CoAu₅ (space group Cmmm, No. 65) by EAM (force field) (remark: not the ground state; doubtful: it relaxed to a cell whose proportions differ from the given one's by over 8%) → volume 16.0 Å³/atom
Zn3InO4 (space group I-42m) by SG4 → volume 13.1 Å³/atom
Ti₄CuAg (space group P4/mmm, No. 123) by EAM (force field) → volume 16.8 Å³/atom
HgP2 (space group P63/mmc) by r2SCAN (remark: doubtful: it relaxed to a cell whose proportions differ from the given one's by over 8%) → volume 23.6 Å³/atom
B2 FeV, (001) in-plane biaxial strain of -1% by PBEsol → volume 11.4 Å³/atom; vs observed: unstrained FeV (Pm-3m): volume 12.32 Å³/atom (diffraction)
CdZn₃SeTe₃ (space group R3m, No. 160) by HISS → volume 28.4 Å³/atom
Pb₂TeBr₂ (space group R3̄m, No. 166) by LDA → volume 32.5 Å³/atom
2H-AuAlO₂ (space group P6₃/mmc, No. 194) by SG4 → volume 11.0 Å³/atom
Cs₂PtI₂Br₂ (space group Pmm2, No. 25) by SevenNet-0 (machine-learned potential) → volume 48.5 Å³/atom
chalcopyrite AGSe by r2SCAN → volume 24.9 Å³/atom; vs observed: volume 24.26 Å³/atom (diffraction)
NbW5Mo2 (space group I4/mmm) by WC → volume 16.0 Å³/atom
Ga₂AlP₂As (space group Imm2, No. 44), (010) in-plane biaxial strain of +2% by PET-OMAD-S (machine-learned potential) → volume 21.6 Å³/atom
CaTi2O5 (space group C2) by PBEsol → volume 11.7 Å³/atom
Sc₄GeSe₂S (space group P2/m, No. 10) by HSE06 → volume 19.8 Å³/atom
3R-MoSe2 (space group R3m), -1.2% biaxial strain in the (0001) plane by rev-vdW-DF2 → volume 20.2 Å³/atom
ZnFeP₂O₇ (space group P1, No. 1) by SevenNet-l3i5 (machine-learned potential) → volume 11.8 Å³/atom